Simulation summary

We ran r2SCAN meta-GGA on rhombohedral AlBiO3 (space group R3c) and found that its electron effective mass is 0.38 m0. We ran HSE06 hybrid DFT on Pd8Ni3Pt (space group P1) (-1.6% uniaxial strain along [100]) and found that its theoretical band gap is 0.00 eV. When tetragonal NiMo2 (space group I4/mcm) (+1.6% (001) biaxial strain) is calculated with LDA+SOC, the average DOS within approximately ±0.2 eV of the Fermi level is 1.090 states/eV per atom. We ran DFT (PBEsol) on orthorhombic Co6WTa (space group Pmm2) and found that its average DOS within approximately ±0.2 eV of the Fermi level is 0.934 states/eV per atom, its degree of spin polarisation around EF is -1.37 % and its maximum site-projected spin moment is 0.629 Bohr magnetons. We ran OFR2 on tetragonal GaAg2Ca3 (space group P4/mmm) ((100) biaxial strain, ε∥ = +2%, ε⊥ = 0) and found that its average DOS within approximately ±0.2 eV of the Fermi level is 0.603 states/eV per atom. When tetragonal ZnCuAgSiSe4 (space group I-4) is calculated with optPBE-vdW, the enthalpy of formation is -0.36 eV per atom. When tetragonal NbSiSe (space group P4/nmm) (-0.8% (001) biaxial strain) is calculated with DFT-LDA, the average DOS within approximately ±0.2 eV of the Fermi level is 0.446 states/eV per atom. When orthorhombic W3Ti2Ta3 (space group Immm) (uniaxial strain ∥ [001]: -0.8%) is calculated with r2SCAN+SOC, the average DOS within approximately ±0.2 eV of the Fermi level is 0.993 states/eV per atom. When tetragonal Co6NiTi (space group P4/mmm) (P4/mmm ordered phase, 33% dissimilar pairs) is calculated with EAM (force field), the atomic volume is 11.8 A^3/atom. When rhombohedral Ta5CN4 (space group R-3m) (at 1.5 GPa) is calculated with HSE06 hybrid DFT, the average DOS within approximately ±0.2 eV of the Fermi level is 0.318 states/eV per atom. When trigonal PtRh2Mg6 (space group P-3m1) ((0001) biaxial strain, ε∥ = +2%, ε⊥ = 0) is calculated with PET-OMAD-S (machine-learned potential), the total energy per atom referenced to zero strain is 8.422 meV per atom and the avg. in-plane stress (+ = tension) is 3.880 GPa. We ran DD-RSH-CAM on SiO2 (space group Cc) and found that its theoretical band gap is 10.89 eV. In the lab, SiO2 (phase not stated) shows a band gap of 9.0 eV (indirect). When In5AlP5Sb (space group Pmm2) is calculated with DFT (PBEsol) (remark: doubtful: the gap is so narrow that the bands may be inverted), the orientationally averaged effective hole mass (harmonic average) is 0.105 m0. We ran HSE06 hybrid DFT on cubic In4Cu (space group Im-3m) and found that its atomic volume is 24.7 A^3/atom. When rhombohedral Mo2O3 (space group R-3c) is calculated with PET-MAD-S 1.6 (machine-learned potential), the atomic volume is 10.4 A^3/atom. When α-CTa2 (space group P-3m1) is calculated with r2SCAN meta-GGA, the theoretical density is 14.96 g/cc, the average nearest-neighbor distance is 2.192 angstrom, the unit-cell edge length a is 3.113 angstrom, the lattice parameter c is 4.946 angstrom and the mean distance between the tantalum site and the 3 closest atoms is 2.192 angstrom. When it is measured, the density is 15.1 g/cm³ (298 K) and a = 3.104, c = 4.939 Å (anti-CdI2 type, neutron powder diffraction). When trigonal Ga2Ag2ScSr (space group P-3m1) (uniaxial strain ∥ [0001]: +0.75%) is calculated with SevenNet-0 (machine-learned potential), the total energy per atom referenced to zero strain is 0.175 meV per atom and the axial stress under uniaxial loading (tensile positive) is 0.321 GPa. We ran DFT (PBEsol) on rhombohedral NiRuWSi3 (space group R3m) (remark: doubtful: the gap is so narrow that the bands may be crossed or inverted) and found that its theoretical band gap is 0.14 eV. When tetragonal CoMnGe (space group I4mm) is calculated with DFT-LDA, the enthalpy of formation is -0.01 eV per atom. When K3InF6 (space group I4/m) is calculated with PBEsol+D3(BJ) (remark: doubtful), the orientationally averaged effective hole mass (harmonic average) is 3.875 m0. When tetragonal VCu3O4 (space group I-42m) is calculated with HSE06 hybrid DFT, the theoretical lowest direct band-gap energy E_dir is 1.991 eV. Measurements on VCu3O4 (I-42m) find an optical gap of 1.17 eV (roughly, at an unstated temperature, by diffuse reflectance, on a powder). When Zr2Si2CGe3 (space group Cmm2) is calculated with SOGGA, the average DOS within approximately ±0.2 eV of the Fermi level is 0.433 states/eV per atom. When TlCuO (space group P21/m) is calculated with r2SCAN meta-GGA, the average DOS within approximately ±0.4 eV of the Fermi level is 0.135 states/eV per atom. When tetragonal Pd2Co2Fe7Mn3 (space group P4mm) is calculated with DFT (PBEsol) (remark: doubtful), the enthalpy of formation is 0.05 eV per atom.